Computed values

Task: estimate the vdW-DF2 result for Pd2Au3Ag (#12) (-0.5% equibiaxial strain in (001)).
Answer: V/N 19 Å3/atom

Task: estimate the PBEsol0 result for Cu2AlGaS4 (#164).
Answer: calculated band gap 2.3 eV

Task: estimate the PBE result for Mo2Ru3 (#164) (at 2.5 GPa).
Answer: density of states within about 0.2 eV of the Fermi energy 0.979 states/eV per atom

Q: What does PET-OMAD-S (machine-learned potential) give for ZrTiO4 (Cm)?
A: The V/N is 13 Å3/atom.

Q: What does r2SCAN give for Pb2ZrSnO6 (#38) (-3% equibiaxial strain in (100))?
A: The CBM effective mass is 0.34 m0.

Q: What does LDA give for CoNiGe2 (#31) (-2% equibiaxial strain in (001))?
A: The calculated band gap is 0.0 eV.

Q: What does PBEsol give for In2Ga3YN6 (P3m1) (-0.75% biaxial strain in the (0001) plane)?
A: The V/N is 14 Å3/atom.

Task: estimate the Tersoff (force field) result for 4H-carborundum (remark: without LO-TO splitting).
Answer: top zone-centre optical mode 974 cm^-1
In experiments on SiC (3-layer polytype, F-43m), the highest zone-centre phonon is 795 cm⁻¹ (Raman).

Task: estimate the PET-OMat-S (machine-learned potential) result for GaAlAsSb (#156) (-0.8% equibiaxial strain in (0001)).
Answer: V/N 26 Å3/atom

Q: What does r2SCAN give for LuYGa2O6 (#44)?
A: The ΔH_f is -2.9 eV/atom.

Q: What does PBEsol give for rutile TiO2 (P42/mnm) (+1.5% shear strain between [001] and [100])?
A: The relative permittivity ε_r (electronic contribution, averaged over directions) is 7.963 and the long-wavelength refractive index n_∞ averaged over polarisation directions is 2.822.
Measurements on unstrained TiO2 (rutile, P42/mnm) find an electronic permittivity of 7.37 (weighted mean over directions) and a refractive index of 2.9 (larger of the two principal indices).

Task: estimate the PBE result for L10 NiFe (P4/mmm) (-2% biaxial strain in the (001) plane).
Answer: V/N 11 Å3/atom
Experimentally, unstrained NiFe (P4/mmm) has a volume of 11.49 Å³/atom (diffraction).